How well do first-principles methods describe 27R-SiC?

Volume: calculated: SOGGA 10.3 Å³/atom; r2SCAN+rVV10 10.3 Å³/atom; MACE-MPA-0 (machine-learned potential) 10.58 Å³/atom; SevenNet-l3i5 (machine-learned potential) 10.49 Å³/atom; PBE+D3 10.36 Å³/atom; GFN1-xTB (tight binding) 11.29 Å³/atom; non-SCC DFTB (tight binding) 10.55 Å³/atom; CHGNet 0.3.0 (machine-learned potential) 10.5 Å³/atom; hybrid DFT (HSE06) 10.28 Å³/atom; DFT-PBE 10.5 Å³/atom; PET-OMat-S (machine-learned potential) 10.49 Å³/atom; MACE-MPA-0+D3(BJ) (machine-learned potential) 10.36 Å³/atom; DFT (r2SCAN) 10.33 Å³/atom; DFT-PBEsol 10.33 Å³/atom | measured: 10.34 Å³/atom (27-layer polytype, diffraction)